DFT results

Within r2SCAN, YScGaN3 (Imm2) is found to have a calculated smallest valence-to-conduction band gap at the same k-point of 2.075 eV.
Within PBEsol, c-zirconium oxide is found to have a ΔEf of -3.48 eV/atom. Experimentally, ZrO2 (phase not stated) has a formation enthalpy of -1100.8 kJ/mol (298 K).
Within PET-OMat-S (machine-learned potential), CrNiSb (P-62m) (biaxially strained by +0.5% in the (0001) plane) is found to have a cell volume per atom of 16.4 Å3/atom.
Within HSE06, an ultrathin sheet of W2Se3S (biaxial in-plane strain ε = +1%) (remark: doubtful) is found to have an E_vac − E_CBM of 3.67 eV.
In2B3As5 (Imm2) was studied in PET-OMAD-S (machine-learned potential), where its cell volume per atom equals 18.4 Å3/atom.
berlinite AlPO4 (P3221) (+2.25% shear strain between [0001] and [11-20]) was studied in PBE (remark: doubtful), where its directionally averaged hole effective mass (harmonic mean) equals 4.481 m_e.
Li7TaO6 (R3) (+4.5% [0001] uniaxial strain) was studied in LDA, where its cell volume per atom equals 8.9 Å3/atom.
Within PET-OMat-S (machine-learned potential), Hf2ZrO6 (P-3m1) is found to have a cell volume per atom of 11.0 Å3/atom.
zinc-blende GaN (F-43m) (+2.4% biaxial strain in the (001) plane) was studied in r2SCAN, where its mean high-frequency relative permittivity equals 5.624. Measurements on unstrained GaN (zincblende, F-43m) find an electronic permittivity of 5.3 (300 K).
ZrSi2Ge3 (Cm) was studied in PET-OMAD-S (machine-learned potential), where its Hill shear modulus equals 29.49 GPa, its Hill Young's modulus EH equals 78.21 GPa, its Hill-averaged Poisson ratio equals 0.326, its vL (polycrystal) equals 4.759 km/s, its isotropic aggregate VS equals 2.418 km/s and its elastic-constant Debye temperature TD equals 297.0 K.
Within rSCAN, PtNi3Ti2Si2 (Pm) (-1.2% uniaxial strain along [001]) is found to have a DOS near EF (about ±0.2 eV) of 0.448 states/eV per atom.
HfMoSe2Te2 (P2/m) was studied in rVV10, where its DOS near EF (about ±0.2 eV) equals 0.596 states/eV per atom, its spin polarization near the Fermi level equals -8.79 % and its largest local spin magnetic moment μ_spin equals 0.467 Bohr magnetons.
InGa2AlO6 (Cm) (-0.8% biaxial strain in the (001) plane) was studied in PBEsol, where its cell volume per atom equals 11.1 Å3/atom.
Ga2B3P5 (Imm2) was studied in PBEsol, where its cell volume per atom equals 14.6 Å3/atom.
Within PBEsol, B1 indium mononitride (+0.8% [001] uniaxial strain) (remark: doubtful) is found to have a DOS near EF (about ±0.2 eV) of 0.024 states/eV per atom.
Within HSEsol, an ultrathin sheet of WMoSe4 (remark: doubtful: the step to a band edge, which was taken from another method's bands, may not hold here) is found to have an E_vac − E_CBM of 5.14 eV.
Within SCAN, rutile HfO2 (P42/mnm) is found to have a cell volume per atom of 12.3 Å3/atom. When HfO2 (P21/c) is measured, the volume is 11.53 Å³/atom (diffraction).
Within Stillinger-Weber (force field), CdHgZnS3 (P3m1) (-2% biaxial strain in the (0001) plane) is found to have a total energy per atom referenced to zero strain of 8.288 meV/atom and a mean biaxial stress (tension positive) of -2.908 GPa.
Within MEAM (force field), MnFeCo (I4mm) (+1% uniaxial strain along [100]) is found to have a total energy per atom referenced to zero strain of 0.139 meV/atom and a uniaxial tensile stress (negative in compression) of 0.377 GPa.
Within r2SCAN, Li2TiTeO6 (R3) (remark: doubtful: two programs disagree under PBEsol) is found to have a directionally averaged hole effective mass (harmonic mean) of 2.312 m_e.
Within PBEsol, TaVS5 (P2/m) (at a pressure of 6 GPa) is found to have a DOS near EF (about ±0.4 eV) of 0.466 states/eV per atom.
Ru2PtNi (P3m1) was studied in r2SCAN (remark: doubtful: it includes the strain energy of another functional's geometry), where its ΔEf equals 0.05 eV/atom.
Within PET-OMAD-S (machine-learned potential), D022 zirconium trialuminide (remark: without LO-TO splitting) is found to have a highest optical phonon frequency at Γ of 332 cm⁻¹.
HfWO5 (Pmn21) (-1.5% uniaxial strain along [001], other dimensions held) was studied in PBE, where its CBM effective mass equals 0.80 m_e.